According to PBEsol, cubic OsTiTl2 in F-43m, cubic has a volume of 18.7 Å³/atom.
In the lab, B3Ca5FO9 (Cm) shows a volume of 12.59 Å³/atom (diffraction). At the CHGNet 0.3.0 (machine-learned potential) level, monoclinic B3Ca5FO9 in Cm, monoclinic shows a volume of 13.0 Å³/atom.
At the HISS level, tetragonal AlNb2W3 in P4/mmm, tetragonal shows a volume of 16.2 Å³/atom.
At the HSE06 level, monoclinic ordered Sc0.5Ga0.5N in P2/m, monoclinic ((100) plane strained biaxially by +2.4%) shows a volume of 10.7 Å³/atom.
At the HSE06 level, Hf3Zn2In in P4/mmm shows a volume of 19.2 Å³/atom.
At the PBEsol level, orthorhombic BrCs2I3Pb in Immm, orthorhombic ((001) plane strained biaxially by -0.8%) shows a volume of 48.7 Å³/atom.
According to r²SCAN, triclinic BrCl5CsLiTe in P1, triclinic has a volume of 34.2 Å³/atom.
At the PET-MAD-S 1.6 (machine-learned potential) level, MgAs2 in I4122 shows a volume of 24.4 Å³/atom.
Measurements on unstrained CdS (F-43m) find a volume of 24.81 Å³/atom (diffraction). At the PBEsol level, B1 CdS (uniaxial [111] strain of -1%) shows a volume of 19.7 Å³/atom.
According to PBEsol, rhombohedral CGe in R-3m, rhombohedral ((10-10) plane strained biaxially by +3%) has a volume of 12.9 Å³/atom.
When unstrained SiO2 (P3221) is measured, the volume is 13.03 Å³/atom (diffraction). According to PBEsol, beta-cristobalite SiO2 in I-42d (-0.8% biaxial strain in the (001) plane) has a volume of 15.0 Å³/atom.
At the AM05 level, ZrSiC2 in P3m1 (+1.2% biaxial strain in the (0001) plane) shows a volume of 13.3 Å³/atom.
According to r²SCAN, monoclinic IrN2 in P21/c, monoclinic has a volume of 9.2 Å³/atom.
At the PET-OMAD-S (machine-learned potential) level, In5P3Sb2 in I-4m2 shows a volume of 28.8 Å³/atom.
According to PBEsol, monoclinic ordered Y2Se1.5S0.5Te in C2, monoclinic has a volume of 30.4 Å³/atom.
Experiment gives BaTe (Fm-3m) at ambient pressure a volume of 42.62 Å³/atom (diffraction). According to PET-MAD-S 1.6 (machine-learned potential), BaTe in Pm-3m (at 1.5 GPa) has a volume of 36.5 Å³/atom.
According to r²SCAN, rhombohedral ordered Hg0.4Cd0.6S in R3m, rhombohedral has a volume of 25.7 Å³/atom.
According to PBEsol, MgGaP in P4/nmm has a volume of 19.0 Å³/atom.
According to vdW-DF3-opt1, monoclinic Cl4F2KRbSi in Cm, monoclinic has a volume of 22.3 Å³/atom.
At the r2SCAN-L level, tetragonal MoW5 in P4/mmm, tetragonal shows a volume of 16.1 Å³/atom.
According to EAM (force field), tetragonal MoPt3 in P4/mmm, tetragonal has a volume of 15.3 Å³/atom.
According to HSE06+D3, triclinic BrCl2In in P1, triclinic has a volume of 29.4 Å³/atom.
At the TM level, tetragonal AlRhZn2 in I-4m2, tetragonal shows a volume of 13.5 Å³/atom.
At the PET-OMAD-S (machine-learned potential) level, CuSi2P3 in Imm2 (-1% biaxial strain in the (100) plane) shows a volume of 17.5 Å³/atom.